First-principles data

tetragonal lead tungstate by GGA-PBEsol -> volume 14.8 Å³ per atom; vs lab value: volume = 14.81 Å³/atom (290 K, diffraction)